## HfPtSi (No. 216)
vdW-DF-cx results
energy of formation: -0.99 eV/atom

## InTe (No. 225), pressurized to 2 GPa
DFT-PBEsol results
lattice constant a: 6.082 Å
density: 7.159 g/cm³
mean distance to the nearest neighbour: 3.041 Å
shortest distance from In to its first shell of neighbours: 3.041 Å
longest distance from In to its first shell of neighbours: 3.041 Å
change in volume: -3.640 %
experiment: InTe (Fm-3m) at ambient pressure: a = 6.16 Å (diffraction); InTe (I4/mcm) at ambient pressure: density = 6.29 g/cm³ (298 K)

## tetragonal H2Ti, +3.38% shear deformation between [001] and [110]
DFT-PBEsol results
mean distance to the nearest neighbour: 1.889 Å
shortest distance from Ti to its first shell of neighbours: 1.889 Å
longest distance from Ti to its first shell of neighbours: 1.903 Å

## Al5Ta3 (No. 123)
DFT-r2SCAN results
volume: 16.1 Å³/atom

## Hf2N4TiZr (No. 119)
DFT-r2SCAN results
energy of formation: -1.89 eV/atom

## B1 IRb
DFT-PBEsol results
lattice constant a: 7.301 Å
density: 3.624 g/cm³
mean distance to the nearest neighbour: 3.651 Å
mean distance from Rb to its 6 nearest neighbours: 3.651 Å
experiment: a = 7.34 Å (rock-salt, 298 K, powder X-ray diffraction), density = 3.55 g/cm³ (NaCl type)

## TaCuNiAl (P4mm)
DFT-PBE results
density of states within about 0.2 eV of the Fermi level: 0.699 states/eV per atom
mean Fermi velocity: 4.541 10⁵ m/s

## Ta3Ni (Pm-3m)
MACE-MPA-0 (machine-learned potential) results
lowest optical phonon at the zone centre (negative if imaginary): 64.37 cm⁻¹

## P2Ru (No. 71)
DFT-PBEsol results
density: 6.184 g/cm³
mean distance to the nearest neighbour: 2.367 Å
lattice constant a: 3.868 Å
lattice constant b: 4.340 Å
lattice constant c: 5.215 Å
mean distance from the P site to its 3 nearest neighbours: 2.387 Å
experiment: P2Ru (loellingite, Pnnm): density = 6.256 g/cm³ (298 K)

## AgAu (No. 123)
SCAN results
density of states within about 0.2 eV of the Fermi level: 0.218 states/eV per atom
mean Fermi velocity: 12.56 10⁵ m/s

## PdTe2 (No. 164), pressurized to 3 GPa
DFT-PBEsol results
phonon-limited resistivity at 300 K: 14.1 μΩ cm
experiment: PdTe2 (CdI2 type, P-3m1) at ambient pressure: resistivity = 60 μΩ cm (ceramic, 300 K, electrical resistivity)

## CoTe (No. 194)
DFT-PBEsol results
volume: 16.7 Å³/atom

## Si2Zr (No. 70)
DFT-PBEsol results
electron-phonon coupling constant λ: 0.356
electrons' mean free path at 300 K: 10.54 nm

## GeSiSn2 (No. 115), uniaxially strained by +3% along [001]
MS2 results
energy relative to the unstrained cell: 5.619 meV/atom
uniaxial stress, positive in tension: 2.251 GPa

## ScAuAl (P63mc)
PET-OMat-S (machine-learned potential) results
shear modulus (Hill average): 45.37 GPa
Young's modulus (Hill average): 116.9 GPa
elastic constant C11: 205.7 GPa
elastic constant C12: 82.10 GPa
elastic constant C13: 65.14 GPa
elastic constant C33: 85.92 GPa

## half-Heusler NiSiTi, pressurized to 15 GPa
DFT-PBEsol results
lattice constant a: 5.379 Å
density: 5.745 g/cm³
mean distance to the nearest neighbour: 2.329 Å
shortest distance from Ti to its first shell of neighbours: 2.329 Å
longest distance from Ti to its first shell of neighbours: 2.329 Å
change in volume: -7.205 %